compound & space group & case & method & remark & result & expt. \\
\hline
RbMgH$_2$F & P4/mmm & neutral native Mg interstitial, supercell of 40 atoms & r2SCAN & - & largest host-atom relaxation distance 1.191 angstrom & - \\
BaPd$_2$Al$_3$ & P6/mmm & - & r2SCAN & - & DOS near E$_F$ (about ±0.4 eV) 0.594 states/eV per atom & - \\
Zr$_6$RhAs$_2$ & P31m & - & vdW-DF2 & - & DOS near E$_F$ (about ±0.4 eV) 0.854 states/eV per atom & - \\
tetragonal ordered CsZn0.25Cd0.75As & #121 & - & LDA & doubtful: it includes the strain energy of another functional's geometry & mixing energy relative to CsCdAs and CsZnAs in the P4/nmm structure 8.943 meV per atom & - \\
Ag$_6$ZnGa$_5$ (010) & C2/m & 4.4 Å slab & r2SCAN & - & mean nearest-neighbour (NN) spacing 2.768 angstrom; height difference between the highest and lowest nuclei in the film 3.146 angstrom; smallest interatomic separation 2.752 angstrom & - \\
famatinite-type Cu$_3$SbSe$_4$ & - & - & r2SCAN & - & lattice parameter along the a axis 5.664 angstrom; c-axis lattice parameter 11.29 angstrom & a = 5.661, c = 11.28 Å \\
Tl$_2$Te$_3$ (010) & C2/c & 12.9 Å slab & SG4 & - & electron affinity χ 3.82 eV & - \\
Mn$_6$FeCo$_5$ & Immm & - & MEAM (force field) & without LO-TO splitting & highest Γ-point phonon frequency 260 cm⁻¹ & - \\
GaSnTe & R$\bar{3}$m & two-dimensional structure, thickness 1 layer & r²SCAN+rVV10 & - & work function φ 4.38 eV & - \\
Ti$_2$IrPtCu$_2$Al$_2$ & P$\bar{4}$m2 & Si atom occupying an Al lattice site, sublattice concentration 1/8 & PET-MAD-S 1.6 (machine-learned potential) & - & ΔE$_{sub}$ 0.54 eV & - \\
SnGeSiO6 & P312 & (11-20) surface, 7.2 Å film & HSE06 & doubtful: the cells may differ in a second way, such as a distortion that only some of them made, so their differences needn't come from the stated change & calculated direct gap E$_g$,dir 3.747 eV & - \\
Cu$_2$ZnIn$_2$Se$_4$S & Cm & - & AM05 & doubtful: it includes the strain energy of another functional's geometry & mixing energy relative to Cu$_2$ZnIn$_2$Se$_5$ and Cu$_2$ZnIn$_2$S$_5$ in the Cm structure 2.442 meV per atom & - \\